compound  space group  system  functional  remark  result  measured
BaSr4SnS6  C2/m  -  PBEsol  -  volume 27.2 Å³/atom  -
MgLa2NiIn  P4/mmm  [110]–[001] shear strain: +3%  HSE12s  -  computed band gap 0.00 eV  -
V5W3Pd4  I4mm  I4mm order with 67% unlike pairs  r²SCAN+SOC  doubtful: it includes the strain energy of another functional's geometry  formation energy -0.08 eV/atom  -
Ga4AlN3As2  Cm  -  HSE06  -  computed band gap 0.00 eV  -
Y3PdAg2  P4/mmm  -  MACE-MPA-0 (machine-learned potential)  -  lowest optical phonon at the zone centre (negative if imaginary) 55.55 cm⁻¹  -
BaAu  Pnma  under uniaxial strain of -0.75% in the [010] direction  r2SCAN  -  longest distance from Ba to its first shell of neighbours 3.460 Å; mean transverse strain 0.335 %  -
Au9CuAg2  Cmmm  at 4 GPa  PBEsol  -  volume 16.1 Å³/atom  -
LiGaGeO4  I-4  -  PBEsol+D3  -  volume 12.5 Å³/atom  LiGaGeO4 (R-3): volume = 12.41 Å³/atom (diffraction)
MgIrRuFeC  Pmmm  -  PBEsol+DMFT  not the ground state  largest lasting moment of a d shell in the paramagnet 1.928 μB; largest instantaneous moment of a d shell 2.347 μB  -
Ag2ScAlO4  R-3m  -  HSE06  -  computed smallest direct gap 3.800 eV  -
Rh2VAl  Fm-3m  -  r²SCAN+SOC  -  magnetic moment 0.48 μB/atom  -
Mg2Zn3S2Te3  R3m  under uniaxial strain of -3% in the [1-100] direction  TASK  -  computed band gap 1.86 eV  -
Cu3AsS3Se  Cm  -2.25% biaxial strain parallel to (010)  r2SCAN  -  volume 18.4 Å³/atom  -
Fe3Sn4  C2/m  -  PBEsol  -  shortest distance from Fe to its first shell of neighbours 2.555 Å; longest distance from Fe to its first shell of neighbours 2.815 Å  -
Pb4GeSi7  P3m1  P = 4 GPa  WC  -  computed band gap 0.00 eV  -
C2H2N4O12  P21/c  +2.4% biaxial strain parallel to (010)  r2SCAN  -  computed band gap 4.59 eV  -